crystal  symmetry  case  theory  mean atomic volume [Å³ per atom]  expt.
Sn2GeSi  Pmm2  -  MACE-MPA-0 (machine-learned potential)  28.0  -
InAl2PAs2  Imm2  +2.4% biaxial strain in the (010) plane  PET-MAD-S 1.6 (machine-learned potential)  24.6  -
orthorhombic PdGe  -  -  PBEsol  15.8  volume = 15.75 Å³/atom (diffraction)
Ge₂As₂Te₅  #164  under 2 GPa  rev-vdW-DF2  26.5  -